Computed values

Crystal, Symmetry, Case, Method, Remark, Result, observed
Ta₆CN₅, Amm2, -, HSEsol, -, density of states within about 0.4 eV of the Fermi level 0.106 states/eV per atom, -
WC-type MoN, P-6m2, -, vdW-DF-cx, -, density of states within about 0.4 eV of the Fermi level 0.556 states/eV per atom, -
Y₆C₃Se₂S, C2/m, under 3 GPa, vdW-DF3-opt1, -, density of states within about 0.4 eV of the Fermi level 0.151 states/eV per atom, -
intermetallic VPd₂Cd, Cmmm, -, HSE06, -, density of states within about 0.4 eV of the Fermi level 0.515 states/eV per atom, -
ScZr2N3, C2/m, -, HSE06, -, density of states within about 0.4 eV of the Fermi level 0.227 states/eV per atom, -
intermetallic ScInSnAl, P1̄, -, OFR2, -, density of states within about 0.4 eV of the Fermi level 0.450 states/eV per atom, -
intermetallic ZrAgAl, Amm2, -, PBEsol, doubtful: it relaxed to a cell whose proportions differ from the given one's by over 8%, density of states within about 0.4 eV of the Fermi level 0.675 states/eV per atom, -
ordered IrSn₀.₅Ge₀.₅Te₄, P1̄, -, rMS-RPBEl, -, density of states within about 0.4 eV of the Fermi level 0.430 states/eV per atom, -
Hg2SiGeTe2, Pm, -, HSE06, -, density of states within about 0.4 eV of the Fermi level 0.252 states/eV per atom, -
TaSn3S5Se3, Pm, -, rVV10, -, density of states within about 0.4 eV of the Fermi level 0.204 states/eV per atom; shear modulus (Hill average) 17.77 GPa; Young's modulus (Hill average) 45.19 GPa; Poisson's ratio (Hill average) 0.271, -
ordered Mg₀.₅Zn₁.₅Pt, Cmmm, -, HSE06, -, density of states within about 0.4 eV of the Fermi level 0.263 states/eV per atom, -
Co2NiPt3Cu6, C2/m, -, PBEsol, -, density of states within about 0.4 eV of the Fermi level 0.809 states/eV per atom; spin polarisation near the Fermi level -50.19 %; shear modulus (Hill average) 82.75 GPa; Young's modulus (Hill average) 219.5 GPa; highest zone-centre vibration of the computed cell 278.0 cm⁻¹; largest spin moment on one atom 1.663 μB, -
intermetallic ZrAl₂, P6/mmm, -, PBEsol, -, density of states within about 0.4 eV of the Fermi level 0.466 states/eV per atom; highest zone-centre vibration of the computed cell 426.4 cm⁻¹, -
intermetallic Ir₂CuMg, Cmm2, -, SOGGA, -, density of states within about 0.4 eV of the Fermi level 0.725 states/eV per atom, -
VMo3, Immm, -, LDA, -, density of states within about 0.4 eV of the Fermi level 0.578 states/eV per atom, -
Mn₄CN, Fdd2, -, PBEsol+SOC, -, "density of states within about 0.4 eV of the Fermi level 0.815 states/eV per atom; largest spin moment on one atom 2.220 μB; largest orbital moment on one atom, in size 0.025 μB", -
MgMnPt2, Pmmm, +0.75% uniaxial strain along [110], PBEsol+SOC, -, "density of states within about 0.4 eV of the Fermi level 0.378 states/eV per atom; largest spin moment on one atom 3.819 μB; largest orbital moment on one atom, in size 0.041 μB", -
intermetallic GdCo₂IrPt₂, Imma, -, PBEsol, -, density of states within about 0.4 eV of the Fermi level 1.262 states/eV per atom; spin polarisation near the Fermi level -35.82 %; shear modulus (Hill average) 77.68 GPa; Young's modulus (Hill average) 204.4 GPa; highest zone-centre vibration of the computed cell 251.7 cm⁻¹; largest spin moment on one atom 6.893 μB, -
HfTa₂Mo₃C₆ (hafnium tantalum molybdenum carbide), P4/mmm, -, r2SCAN, -, density of states within about 0.4 eV of the Fermi level 0.438 states/eV per atom, -
intermetallic Ti₂Ir₃RhSn₂, C222, -, r2SCAN, -, density of states within about 0.4 eV of the Fermi level 0.399 states/eV per atom; highest zone-centre vibration of the computed cell 306.4 cm⁻¹; energy of mixing from TiRh2Sn and TiIr2Sn in the I4/mmm structure -5.061 meV/atom, -
intermetallic BeRu₃Ti₄, Im3̄m, -, r2SCAN, -, density of states within about 0.4 eV of the Fermi level 0.300 states/eV per atom, -
intermetallic Ta₂V₃Al, R3̄m, -, HSE06, -, density of states within about 0.4 eV of the Fermi level 0.796 states/eV per atom; highest zone-centre vibration of the computed cell 462.0 cm⁻¹, -
diamond-structure Pb, Fd-3m, -, PBEsol+D3(BJ), -, density of states within about 0.4 eV of the Fermi level 0.306 states/eV per atom, -
pyrochlore Lu2V2O7, Fd-3m, at 12 GPa, PBEsol, -, density of states within about 0.4 eV of the Fermi level 0.469 states/eV per atom; spin polarisation near the Fermi level 97.07 %; largest spin moment on one atom 0.843 μB, "Lu2V2O7 (Fd-3m) at ambient pressure: ordered moment 0.97 μB (powder, for V, 5 K, SQUID saturation moment per V)"
V₄SiS₈, F4̄3m, in the unit cell of V₄SiSe₈, PBEsol, -, density of states within about 0.4 eV of the Fermi level 0.522 states/eV per atom; spin polarisation near the Fermi level -6.63 %; largest spin moment on one atom 0.896 μB, -
CoPtNi2GeSi, P4mm, -, HSEsol, -, density of states within about 0.4 eV of the Fermi level 0.403 states/eV per atom, -
B₅N₃AsP, Amm2, -, r2SCAN, -, density of states within about 0.4 eV of the Fermi level 0.127 states/eV per atom; highest zone-centre vibration of the computed cell 1459 cm⁻¹, -
intermetallic HfScAu₈Zn₂, P1̄, under 1.5 GPa, PBEsol, -, density of states within about 0.4 eV of the Fermi level 0.334 states/eV per atom, -
ordered Sr₂.₅Ca₀.₅Ag₂Hg, C2/m, -, r2SCAN, -, density of states within about 0.4 eV of the Fermi level 0.714 states/eV per atom, -
intermetallic Sc₂ZrCo₃, P4/mmm, -, r2SCAN, -, density of states within about 0.4 eV of the Fermi level 0.405 states/eV per atom; spin polarisation near the Fermi level 36.29 %; largest spin moment on one atom 1.205 μB, -
TiSi, P21/m, -, MS-PBEl, -, density of states within about 0.4 eV of the Fermi level 0.442 states/eV per atom, -
ordered Ba₀.₅Ca₀.₅Mo₂O₄, Amm2, +1.2% uniaxial strain parallel to [001], HISS+SOC, -, density of states within about 0.4 eV of the Fermi level 0.203 states/eV per atom, -